Simulation summary

CuIn2PS2 (I-4m2); DFT (PBEsol) (remark: without LO-TO splitting); maximum zone-center phonon frequency (no LO-TO splitting): 328 cm^-1
SrNi₂Ge (P6₃/mmc, No. 194); GAM; calculated band gap: 0.0 eV
AgGe2SiP4 (Fmm2); DFT (PBEsol); lowest zone-centre optic mode frequency (negative when imaginary): 72.92 cm^-1; electron-phonon coupling strength λ: 0.607; electronic mean free path ℓ at 300 K: 5.318 nm
VAsO₅ (P4/nmm, No. 129); HSE06+D3 (remark: without LO-TO splitting); maximum zone-center phonon frequency (no LO-TO splitting): 1135 cm^-1
MgIn₂SnAs₄ (I4̄2m, No. 121), at 2 GPa; DFT (LDA); lowest zone-centre optic mode frequency (negative when imaginary): 47.96 cm^-1
TaWMo2C4 (P2/m); PET-OMat-S (machine-learned potential); V/N: 11 A^3/atom
MoTlOCl₄ (C2, No. 5), -1.5% biaxial strain in the (100) plane; r²SCAN+rVV10; largest atomic spin magnetic moment: 0.468 μB; strain energy: 1.740 meV atom⁻¹; ⟨σ_∥⟩ (tension positive): -0.819 GPa
Cu2AuBiSe4 (I-42m); DFT (PBEsol); mean density of states in a window of roughly ±0.4 eV centred on E_F: 0.586 states/eV per atom; isotropic shear modulus μ (Hill approximation): 11.88 GPa; VRH-averaged elastic modulus E: 33.65 GPa; C11: 73.24 GPa; C12: 63.62 GPa; C13: 61.47 GPa
Ni₂NbPO₇ (Cm, No. 8); hybrid DFT (HSE06) (remark: not the ground state); largest atomic spin magnetic moment: 1.765 μB
CdIn₂SnAs₄ (I4̄2m, No. 121); DFT (r2SCAN); lowest zone-centre optic mode frequency (negative when imaginary): 49.27 cm^-1; orientation-averaged phonon thermal conductivity at 300 K: 13.19 W m-1 K-1; lattice thermal conductivity perpendicular to the c axis at 300 K: 13.12 W m-1 K-1; κ_L along the c axis at 300 K: 13.33 W m-1 K-1; direction-averaged lattice contribution to the thermal conductivity at 300 K with every element isotopically pure: 13.37 W m-1 K-1
Ra4S3O (C2/m); r²SCAN+D4; V/N: 32 A^3/atom
Ge3Ga3Sb3SeS2 (P31m), +1% uniaxial strain along [11-20]; HSE06+D3(BJ); V/N: 25 A^3/atom
Mg₂HgSn (Fm3̄m, No. 225); hybrid DFT (HSE06); formation energy per atom: -0.2 eV atom⁻¹
CaMgAl (Imma); HISS; V/N: 25 A^3/atom
TiSi₂C₃ (P3m1, No. 156); DFT (LDA) (remark: doubtful); m_e*: 0.95 mₑ
ScGa₃N₃As (P3m1, No. 156); SevenNet-l3i5 (machine-learned potential) (remark: without LO-TO splitting); maximum zone-center phonon frequency (no LO-TO splitting): 522 cm^-1
PtO2F2 (P-1); rVV10; formation energy per atom: -0.8 eV atom⁻¹
TiAu₂Zn (I4/mmm, No. 139), on the lattice of TiPd2Zn; revTPSS; mean density of states in a window of roughly ±0.2 eV centred on E_F: 0.679 states/eV per atom; average band velocity magnitude at E_F: 3.343 10⁵ m/s
Sc₂CuAl₃ (R3̄m, No. 166); DFT (PBEsol); C33: 203.2 GPa; C44: 62.52 GPa; direction-averaged Drude plasma frequency: 4.602 eV; in-plane Drude plasma frequency: 4.454 eV; ħω_p,c: 4.886 eV; direction-averaged ρλ: 10.88 10⁻¹⁶ Ω m²
Sb₃AlNAs₃ (Cm, No. 8); HSEsol; V/N: 24 A^3/atom
Ni₂CuAl (Pmmm, No. 47); hybrid DFT (HSE06); calculated band gap: 0.0 eV
Hf₂Ti₂Ru (R3̄m, No. 166); HISS; mean density of states in a window of roughly ±0.2 eV centred on E_F: 0.318 states/eV per atom; isotropic shear modulus μ (Hill approximation): 102.6 GPa; VRH-averaged elastic modulus E: 252.8 GPa; C11: 290.1 GPa; C12: 93.91 GPa; C13: 78.42 GPa
ZrWSi (Ima2, No. 46); DFT (PBEsol); mean density of states in a window of roughly ±0.2 eV centred on E_F: 0.553 states/eV per atom; isotropic shear modulus μ (Hill approximation): 106.0 GPa; VRH-averaged elastic modulus E: 270.1 GPa; direction-averaged Drude plasma frequency: 2.576 eV; direction-averaged ρλ: 26.50 10⁻¹⁶ Ω m²; ν_H: 0.274
Ba₂InPO₆ (Fm3̄m, No. 225); DFT (r2SCAN); formation energy per atom: -2.4 eV atom⁻¹
EuIr2Ge2 (I4/mmm); DFT (PBEsol); mean density of states in a window of roughly ±0.2 eV centred on E_F: 0.911 states/eV per atom; spin polarization ratio near the Fermi energy: 63.76 %; largest atomic spin magnetic moment: 6.712 μB
ordered Ba₀.₂Sr₀.₂Ca₀.₆Te (Cm, No. 8); hybrid DFT (HSE06) (remark: doubtful: it includes the strain energy of another functional's geometry); formation energy per atom: -1.9 eV atom⁻¹
W3GeO8 (Immm); DFT (LDA) (remark: doubtful: it includes the strain energy of another functional's geometry); formation energy per atom: -2.1 eV atom⁻¹
Au₅Ag (P6̄2m, No. 189), +2.25% shear strain between [0001] and [11-20]; hybrid DFT (HSE06); calculated band gap: 0.0 eV
AgNi₂Au₂Sn (Imm2, No. 44); rMS-RPBEl; formation energy per atom: 0.1 eV atom⁻¹
Rb₂SiH₆ (Fm3̄m, No. 225); DFT (r2SCAN); density ρ: 2.559 g/cm³; average nearest-neighbor distance ⟨d_NN⟩: 1.892 Å; lattice parameter along the a axis: 8.104 Å; mean distance between the rubidium site and the 12 closest atoms: 2.896 Å; vs measured: a = 8.157 Å (powder X-ray diffraction)
Hg₅Zn₂Te₇ (I4̄m2, No. 119); DFT (PBEsol); bulk modulus B_0: 44 GPa
Co2In2Ge (P-3m1); optB88-vdW; mean density of states in a window of roughly ±0.2 eV centred on E_F: 0.763 states/eV per atom